triclinic vanadium pentoxide in P-1, triclinic by PBE0 -> calculated smallest direct gap 4.189 eV; vs measured: V2O5 (Pmmn): smallest direct gap 2.3 eV (powder, diffuse reflectance)
tungsten disulfide, ultrathin sheet, +1% in-plane biaxial strain by HSE06 -> calculated smallest direct gap 2.260 eV
monoclinic AlGaO₃, +1.6% strain along the [100] axis, no transverse cell relaxation by GLLB-SC -> calculated smallest direct gap 6.083 eV; vs measured: AlGaO3 (alloy, R-3c): band gap 6.45 eV (film, XPS energy-loss onset)
cubic potassium bismuthide in Fm-3m, cubic, +1% uniaxial strain parallel to [110] by r2SCAN -> calculated smallest direct gap 0.702 eV
Mo3S4Te2, sheet, +1.6% uniaxial strain along a shortest lattice vector, other dimensions held by PBE0@PBE -> calculated smallest direct gap 2.721 eV
monoclinic Al₂AsGa₂P₃ in Pm, monoclinic, (100) in-plane biaxial strain of +3.6% by GW (G₀W₀@PBE) -> calculated smallest direct gap 1.601 eV
trigonal titanium dioxide in P3₁21, trigonal, +0.5% uniaxial strain parallel to [11-20] by r2SCAN -> calculated smallest direct gap 3.984 eV; vs measured: unstrained TiO2 (anatase, I41/amd): smallest direct gap 3.98 eV (experiment quoted from earlier work)
Al4AsP3 in P-43m by GW (G₀W₀@PBE) -> calculated smallest direct gap 1.934 eV
cuprite cuprous oxide, at a pressure of 3 GPa by LDA+U -> calculated smallest direct gap 0.845 eV; vs measured: Cu2O (Pn-3m) at ambient pressure: band gap 2.1 eV (298 K)
YSc2In2N5 in R-3m by LDA -> calculated smallest direct gap 1.727 eV
rhombohedral lithium niobate in R3m, rhombohedral by HSE06 -> calculated smallest direct gap 5.188 eV; vs measured: LiNbO3 (R3c): smallest direct gap 4.12 eV (optical absorption)
tetragonal BaClCsI₂ in P4/mmm, tetragonal, cell parameters taken from CsPbClI₂ by HSE06@PBE -> calculated smallest direct gap 4.882 eV
hexagonal GaInO₆Y₂ in P-6m2, hexagonal, at a pressure of 4 GPa by PBEsol -> calculated smallest direct gap 2.778 eV
GaAl3P2Sb2 in P-4m2, +3% biaxial strain in the (001) plane, other dimensions held by GW (G₀W₀@PBE) -> calculated smallest direct gap 1.208 eV
orthorhombic AsCaIMg in Pmm2, orthorhombic, (001) in-plane biaxial strain of +1% by HSE06@PBE -> calculated smallest direct gap 2.099 eV
tetragonal HfO₈Si₂Sn in I-4m2, tetragonal by PBE0@PBE -> calculated smallest direct gap 5.521 eV
tetragonal barium tetrafluorostannate in P4/nmm, tetragonal, +3% strain along the [110] axis, no transverse cell relaxation by revPBE+D3(BJ) -> calculated smallest direct gap 3.571 eV
In3Sb2As in P3m1, +1.5% shear strain between [0001] and [11-20] by B3LYP (remark: doubtful: the run may have ended in a false, metastable or unconverged electronic or spin state) -> calculated smallest direct gap 0.515 eV
CdZn3O4 in P3m1 by PBE -> calculated smallest direct gap 0.279 eV; vs measured: CdZn3O4 (alloy, P63mc): band gap 2.46 eV (film, near-band-edge luminescence)
orthorhombic ordered Ge₀.₅Si₀.₅O₂ in Cmmm, orthorhombic, (001) in-plane biaxial strain of +1% by PBEsol -> calculated smallest direct gap 2.912 eV
tetragonal ordered InP₀.₅Sb₀.₅ in P-4m2, tetragonal, cell parameters taken from In₂PAs by HSE06 -> calculated smallest direct gap 0.486 eV
trigonal GaN₃Sc₂ in P-3m1, trigonal by PBEsol -> calculated smallest direct gap 1.950 eV
monoclinic zirconia, +3% (001) biaxial strain, out-of-plane dimension fixed by PBEsol -> calculated smallest direct gap 3.591 eV; vs measured: unstrained ZrO2 (monoclinic, P21/c): smallest direct gap 5.3 eV (electron energy loss spectroscopy)
MgO₄Sn₃, ultrathin sheet, +0.75% in-plane biaxial strain by PBEsol -> calculated smallest direct gap 2.658 eV